Calculated properties

DFT-r2SCAN run on Co10GeB3 (space group Fm-3m), dilute Rh impurity finished: dissolution energy of rhodium = -0.22 eV, dissolution energy of rhodium at saturation = 0.69 eV, misfit volume of Rh = 5.4 Å3
DFT-r2SCAN run on ScCoAl (space group Cmcm) finished: crystal density = 4.66 g cm⁻³, energy above the lowest-energy combination of other phases = 27 meV per atom, cohesion energy = 4.57 eV atom⁻¹, electronic DOS g(EF) = 0.64 per eV per atom
DFT-HSE06 run on SbSe2 (space group C2/m) finished: calculated minimum direct band gap = 1.13 eV, calculated band gap with SOC = 1.04 eV
r²SCAN+rVV10 run on beta-GaO(OH) (space group Pmn21) finished: ΔEf = -1.77 eV atom⁻¹ [expt.: GaO(OH) (Pnma): formation enthalpy -705.1 kJ/mol (powder, from solubility measurements and heat-capacity entropy)]
r²SCAN+rVV10 run on ordered ZnTe0.875Se0.125 (space group P-42m) finished: G = 26 GPa, elastic modulus = 66 GPa
r²SCAN+rVV10 run on Ca2HgZn2Se5 (space group I-4m2) finished: ΔEf = -1.12 eV atom⁻¹
DFT-r2SCAN run on (0001)-oriented Ir3Cu surface (space group R-3m) finished: E_ads of H2O (r2SCAN) = -0.47 eV, E_ads of NH3 (r2SCAN) = -1.11 eV, r2SCAN adsorption energy difference (H2O minus NH3) = 0.634 eV
DFT-r2SCAN run on Ti2Mn4Al3 (space group P-3m1) finished: incompressibility = 91 GPa
derived from HSE06, and from the study of self-trapping (r²SCAN, with the carrier's self-interaction removed), with any spin-orbit correction run on Sc4In2O9 (space group P-3c1) finished: calculated energy gap, corrected for any spin-orbit coupling, minus the depth of the self-trapped hole (STH) state measured from the VBM = 3.96 eV
r²SCAN+rVV10 run on GeSi2Se6 (space group Fdd2) finished: volume per atom = 28.0 Å³/atom
DFT-r2SCAN run on Hf3Tc2Ni (space group P4/mmm) finished: surface energy of the most stable facet and termination = 1.60 J/m², Φ (lowest-energy face, lowest-energy termination) = 3.30 eV
r²SCAN+rVV10 run on Ba3Pd4Bi4 (space group Immm) finished: crystal density = 9.30 g cm⁻³, energy above the lowest-energy combination of other phases = 90 meV per atom, cohesion energy = 3.84 eV atom⁻¹, electronic DOS g(EF) = 0.57 per eV per atom